DFT results

r2SCAN+rVV10 gives BaCdAsF (P4/nmm, tetragonal) a largest longitudinal-mode acousto-optic figure of merit of 21.37 10⁻¹⁵ s³/kg, a pressure coefficient of the mean refractive index of -0.77 10⁻³ per GPa and a max. stress optical coefficient (SOC) of 23.36 per TPa. the Boltzmann equation for a metal (r2SCAN, scaled by Ziman's formula, with PBEsol's spin-orbit correction) predicts that Hf2O (Pnnm) has a Ziman resistivity ρ_e-ph at T = 77 K (r²SCAN plus SOC correction, if any) of 4.11 μΩ cm. r2SCAN+rVV10 gives ZnCN2(110) (I-42d, tetragonal) an ionization potential of 6.29 eV. DD-r2SCANH with spin-orbit coupling gives Tl2PbZrSe4 (C2/c) a DD-r²SCANH E_g(min. direct) − E_g(fundamental) of 0.72 eV. r²SCAN predicts that orthorhombic Cd2SnO4 has a formation energy of -1.55 eV per atom. r²SCAN predicts that VAl(201) (P4/mmm, tetragonal) has a surface energy σ of 1.85 J/m². r2SCAN+rVV10, from the Fermi surface predicts that CuIn2Se4 (I-4, tetragonal) has a mean plasma energy ħω_p of 2.57 eV. r²SCAN gives CaYAlO4 (I4mm, tetragonal) a V/N of 11.2 Å³/atom. Boltzmann transport with scattering in proportion to the density of states (r2SCAN's bands fitted to HSE06's, with spin-orbit coupling) gives ordered GeSe0.25S0.75 (P-1, triclinic) (temperature: 600, bands: hse06, doping: 19) a Seebeck coefficient at 600 K and an electron concentration of 10¹⁹ cm⁻³ (scattering rate proportional to the DOS) of -413 μV K⁻¹ and a thermoelectric power for 10¹⁹ holes/cm³ at 600 K in the DOS scattering model of 355 μV K⁻¹. PBEsol, with HSE06's band energies gives Ca3Al2P4 (C2/c, monoclinic) a hole momentum relaxation time of 24 fs, a hole mobility μ_h along the most favorable axis, calculated with full matrix elements of 140 cm²/(V s), a p-type Seebeck coefficient magnitude predicted by that model for 10¹⁸ carriers/cm³ of 360 μV K⁻¹, a hole density-of-states effective mass (HSE06 bands) of 0.49 m_e, a μ(m*_DOS/m_0)^(3/2) for electrons of 35 cm²/(V s) and a product of the hole mobility and the 3/2 power of the relative DOS effective mass of 34 cm²/(V s). harmonic phonons (r2SCAN+U, with PBEsol+U's Born charges) predicts that Ba2CuF6 (Cmce, orthorhombic) has a minimum Γ-point optical phonon frequency using r2SCAN with a Hubbard U correction (imaginary modes negative) of 34 cm⁻¹, an ω_max(Γ) (r2SCAN+U, no LO-TO splitting) of 525 cm⁻¹, a minimum phonon frequency over cell-doubling q-points calculated with r2SCAN+U (negative values indicate imaginary modes) of 28 cm⁻¹, a frequency of the most unstable phonon mode from r²SCAN+U (negative, or 0 if all modes are stable) of 0 cm⁻¹, an upper limit of the r²SCAN+U phonon spectrum of 555 cm⁻¹ and an average phonon frequency (r2SCAN+U) of 211 cm⁻¹. HSE predicts that ordered Mg0.5Cd0.5Se (P-4m2, tetragonal) (temperature: 300) has a κ_L along c at 300 K (HSE06, phonon BTE) of 7.20 W m-1 K-1. r2SCAN+rVV10, at 300 K with vibrations gives α-Bi a mean atomic volume at T = 300 K (r²SCAN, lattice vibrations included) of 35.91 Å³/atom. In the lab, it shows a volume of 35.38 Å³/atom (diffraction). HSE predicts that 2H-MoTe2 (P6_3/mmc, hexagonal) has a computed direct gap E_g^dir of 1.41 eV. As measured, it has a smallest direct gap of 1.03 eV (room-temperature photoluminescence). r2SCAN+U predicts that CaFeSi4O10 (P4/ncc, tetragonal) (remark: the magnetic order is undecided) has a magnetic moment of 0.25 Bohr magnetons per atom. r²SCAN predicts that Zr2Si (I4/mcm) has a density ρ of 6.01 g cm⁻³, a formation energy with respect to competing phases of -46 meV per atom, an energy of cohesion of 6.18 eV per atom and a DOS at the Fermi level of 0.44 per eV per atom. Experimentally, it has a density of 6.04 g/cm³ (Al2Cu type). DD-r2SCANH gives AlO(OH) (Pmn2_1, orthorhombic) a computed energy band gap of 9.95 eV. G0W0 from r2SCAN predicts that elpasolite Cs2NaScCl6 has a computed minimum direct G0W0 band gap without excitonic effects of 7.41 eV. r2SCAN+U gives MgV4O10 (Amm2, orthorhombic) (remark: without LO-TO splitting) a highest-frequency Γ mode without LO–TO splitting of 1095 cm⁻¹. r²SCAN gives ScPt2Si (Cmcm, orthorhombic) a density ρ of 12.12 g cm⁻³, a formation energy with respect to competing phases of -4 meV per atom, an energy of cohesion of 6.21 eV per atom and a DOS at the Fermi level of 0.24 per eV per atom. r²SCAN predicts that KSrP (Pnma, orthorhombic) has a magnetic moment of 0.00 Bohr magnetons per atom. the bands' velocities (r2SCAN, with PBEsol's spin-orbit correction) predicts that ZrSn2 (Fddd, orthorhombic) has an ω_p (r2SCAN + SOC correction, if any) of 4.62 eV. r2SCAN+rVV10 gives Zn2BeO3 (Cmc2_1, orthorhombic) a magnetic moment of 0.00 Bohr magnetons per atom. at 0 K, r2SCAN+rVV10 predicts that ZnAlON (Pca21) has a maximum clamped Pockels coefficient r^S of 1.87 pm/V, a maximum clamped electro-optic figure of merit n³r of 15.8 pm/V and a clamped (n³r/ε)_max with ε along the field of 1.61 pm/V. r²SCAN gives ZrNbHgC (P-3m1, trigonal) a formation energy of -0.55 eV per atom. r²SCAN gives Ba8Sb10O27 (R-3, rhombohedral) a formation energy of -1.99 eV per atom. r²SCAN predicts that the (101) surface of NdPtGe (I41md) has a surface energy σ of 1.32 J/m². r2SCAN+rVV10 predicts that RbK2Ag3As2(0001) (R-3m, rhombohedral) has a surface energy σ of 0.38 J/m². HSE gives Cu3PSe3S (Cm, monoclinic) a computed direct gap E_g^dir of 1.26 eV. r²SCAN predicts that AgAsO2(201) (C2, monoclinic) has a surface energy σ of 0.42 J/m². r²SCAN gives Hf4C3 (C2/c) a formation energy of -1.00 eV per atom. r²SCAN gives ZrRhGe (Pnma, orthorhombic) a √⟨v_F²⟩ of 3.03 10⁵ m/s, an a-axis plasma frequency of 2.54 eV, a plasma frequency along the b axis of 2.95 eV and a c-axis plasma frequency of 3.29 eV.